## Ca4TeSe3 (R-3m)
PET-OMat-S+D3(BJ) (machine-learned potential) results
remark: without LO-TO splitting
highest-frequency Γ mode without LO–TO splitting: 256 1/cm

## KN3 (P4/mmm)
DFT (PBEsol) results
remark: without LO-TO splitting
highest-frequency Γ mode without LO–TO splitting: 2179 1/cm
measured: KN3 (I4/mcm): highest zone-centre phonon 2002 cm⁻¹ (infrared)

## MgCdSi2P4 (I-4)
HISS results
remark: without LO-TO splitting
highest-frequency Γ mode without LO–TO splitting: 509 1/cm

## Fe2Co (Fd-3m)
EAM (force field) results
remark: without LO-TO splitting
highest-frequency Γ mode without LO–TO splitting: 502 1/cm

## NiAs-type PtSn, -0.8% biaxial strain in the (11-20) plane
r2SCAN meta-GGA results
remark: without LO-TO splitting
highest-frequency Γ mode without LO–TO splitting: 195 1/cm

## HgHCl (P1)
HSE06+D3(BJ) results
remark: without LO-TO splitting
highest-frequency Γ mode without LO–TO splitting: 4341 1/cm

## SrCu4P2 (R-3m)
DFT (PBEsol) results
remark: without LO-TO splitting
highest-frequency Γ mode without LO–TO splitting: 298 1/cm

## AuAlSe2 (P42/m)
DFT-LDA results
remark: without LO-TO splitting
highest-frequency Γ mode without LO–TO splitting: 425 1/cm

## Ca3Al2As4 (C2/c)
r2SCAN meta-GGA results
remark: without LO-TO splitting
highest-frequency Γ mode without LO–TO splitting: 368 1/cm

## KLiSnS2 (C2/m), at 3 GPa
r2SCAN meta-GGA results
remark: without LO-TO splitting
highest-frequency Γ mode without LO–TO splitting: 494 1/cm

## RuCoNiAl3 (P4mm), +1% biaxial strain in the (110) plane
DFT (PBEsol) results
remark: without LO-TO splitting
highest-frequency Γ mode without LO–TO splitting: 382 1/cm

## HfAu2Mg (P4/mmm)
HSE06 hybrid DFT results
remark: without LO-TO splitting
highest-frequency Γ mode without LO–TO splitting: 229 1/cm

## ZnV2O6 (Amm2)
WC results
remark: without LO-TO splitting
highest-frequency Γ mode without LO–TO splitting: 1075 1/cm
measured: ZnV2O6 (C2/m): highest zone-centre phonon 914 cm⁻¹ (powder, Raman)

## NiAgSn8 (C222)
MACE-MPA-0 (machine-learned potential) results
remark: without LO-TO splitting
highest-frequency Γ mode without LO–TO splitting: 160 1/cm

## V2Al (I4/mmm)
PET-MAD-S 1.6 (machine-learned potential) results
remark: without LO-TO splitting
highest-frequency Γ mode without LO–TO splitting: 341 1/cm

## TaNb2Au6 (R-3m), at 6 GPa
DFT (PBEsol) results
remark: without LO-TO splitting
highest-frequency Γ mode without LO–TO splitting: 203 1/cm

## Ga2Al3P4As (Imm2), +2.4% biaxial strain in the (010) plane, other dimensions held
DFT (PBEsol) results
remark: without LO-TO splitting
highest-frequency Γ mode without LO–TO splitting: 437 1/cm

## TiPt2Se4Te2 (P-3m1), -2% uniaxial strain along [11-20]
rVV10 results
remark: without LO-TO splitting
highest-frequency Γ mode without LO–TO splitting: 254 1/cm

## Ge6SiC (P3m1), +0.75% biaxial strain in the (0001) plane
DFT (PBEsol) results
remark: without LO-TO splitting
highest-frequency Γ mode without LO–TO splitting: 628 1/cm

## Sr3VPO8 (R3m)
HISS results
remark: without LO-TO splitting
highest-frequency Γ mode without LO–TO splitting: 1089 1/cm

## La2Co4ZnGe3 (P-4m2)
r2SCAN meta-GGA results
remark: without LO-TO splitting
highest-frequency Γ mode without LO–TO splitting: 251 1/cm

## CsAuF6 (R-3m)
CAM-B3LYP results
remark: without LO-TO splitting
highest-frequency Γ mode without LO–TO splitting: 648 1/cm
measured: CsAuF6 (R-3): highest zone-centre phonon 640 cm⁻¹ (powder, infrared absorption)

## SrCaNI (P-3m1)
vdW-DF-cx results
remark: without LO-TO splitting
highest-frequency Γ mode without LO–TO splitting: 447 1/cm

## Sc4PAsBi2 (P2/m), +5.4% shear strain between [010] and [001]
SevenNet-0 (machine-learned potential) results
remark: without LO-TO splitting
highest-frequency Γ mode without LO–TO splitting: 297 1/cm

## BiTe (Fm-3m)
DFT (PBEsol) results
remark: without LO-TO splitting
highest-frequency Γ mode without LO–TO splitting: 101 1/cm
measured: BiTe (P-3m1): highest zone-centre phonon 128 cm⁻¹ (film, Raman at room temperature)

## Ta2WTi (Fm-3m)
vdW-DF-cx results
remark: without LO-TO splitting
highest-frequency Γ mode without LO–TO splitting: 232 1/cm

## SrScNiAs2 (I-4m2)
HSE06 hybrid DFT results
remark: without LO-TO splitting
highest-frequency Γ mode without LO–TO splitting: 310 1/cm

## Al3InS4Se2 (Cm)
DFT (PBEsol) results
remark: without LO-TO splitting
highest-frequency Γ mode without LO–TO splitting: 478 1/cm

## B2CS (I-42d)
r2SCAN meta-GGA results
remark: without LO-TO splitting
highest-frequency Γ mode without LO–TO splitting: 1014 1/cm

## KCu2VO4 (I-42m)
AM05 results
remark: without LO-TO splitting
highest-frequency Γ mode without LO–TO splitting: 714 1/cm

## LiNbO3-type ZnSnO3 (R3c), +3% biaxial strain in the (11-20) plane
r2SCAN meta-GGA results
remark: without LO-TO splitting
highest-frequency Γ mode without LO–TO splitting: 671 1/cm

## Ba5V4O15 (P-3m1), on the lattice of Ba5Nb4O15
r2SCAN meta-GGA results
remark: without LO-TO splitting
highest-frequency Γ mode without LO–TO splitting: 872 1/cm